- SrGdRh4 [F-43m]: r2SCAN charge-current spin polarization Pj (majority spin positive) -12 %, minimum plasma energy ħω_p over all directions 4.45 eV, ωp (maximum over directions) 4.45 eV, ρλ figure of merit 12.1 10⁻¹⁶ Ω m², ρ0λ along the optimal transport axis 12.1 10⁻¹⁶ Ω m², ρ0λ along the worst transport axis 12.1 10⁻¹⁶ Ω m²
- CaSnSe2(114) surface [P4/mmm, No. 123]: r2SCAN (remark: perhaps lowered by a distortion) surface formation energy 0.4 J/m2
- Ca2NiPtP2 [Pmc21]: r2SCANh E_f -1.2 eV per atom
- NbRhSi(111) surface [Pnma, No. 62]: r2SCAN+rVV10 surface formation energy 3.0 J/m2
- Mg3Ag4In(01-15) surface [R-3m, No. 166]: r2SCAN work function 4.0 eV
- rhombohedral antimony telluride, spin-restricted: r2SCAN mean atomic volume 34 Å3/atom [experiment: Sb2Te3 (R-3m): volume = 31.24 Å³/atom (diffraction)]
- Y2Co3Si(0001) surface [R-3m, No. 166], spin-restricted: r2SCAN surface formation energy 1.6 J/m2
- beta-Ca3Al2N4(100) surface: r2SCAN+rVV10 ionization potential (IP) 2.2 eV
- Bi8Sb7PO32 [P-1, No. 2]: G0W0 with spin-orbit coupling theoretical band gap 4.0 eV
- Zr2TaB6 [P6/mmm, No. 191]: a learned potential, quasi-harmonic to first order, on a structure that the potential relaxed and DFT didn't orientationally averaged coefficient of linear thermal expansion α at room temperature from a machine-learned interatomic potential 5.1 ×10⁻⁶ K⁻¹, MLIP-predicted mean CLTE, 300 K to 1000 K 6.8 ×10⁻⁶ K⁻¹, average Grüneisen parameter at room temperature from a machine-learning potential 1.49, αV KT (300 K, ML potential) 4.05 MPa/K, MLIP-predicted coefficient of thermal expansion αa at room temperature 4.2 ×10⁻⁶ K⁻¹, αb (300 K, MLIP) 4.2 ×10⁻⁶ K⁻¹
- beta-bismuth tetratitanate: HSE06 with spin-orbit coupling where it matters conduction-band effective mass 1.10 m₀
- AgVP2Te6 [P1, No. 1]: r2SCAN+rVV10 (remark: the magnetic order is undecided) magnetic moment per atom 0.2 μ_B/atom
- TiNb4C4 [C2/m, No. 12]: r2SCAN mean atomic volume 12 Å3/atom
- alpha-cristobalite silica [P4_12_12, No. 92], hydrogen in an interstitial position (H_i): r2SCAN, against HSE06's band edges donor energy level below the bottom of the conduction band 2.77 eV, energy separation between the deepest defect level and the nearest band edge 2.77 eV, acceptor ionization energy ΔEA from the valence band edge 4.79 eV, formation energy of H_i⁺ at the VBM relative to H2 gas -1.61 eV
- SrNdCrO4(110) surface [I4mm, No. 107]: the study of adsorption in HSE06 (starting from r2SCAN's structures) ΔE_ads(OH) at the HSE06 level -0.56 eV
- KScSe2 [R-3m, No. 166]: r2SCAN mean atomic volume 26 Å3/atom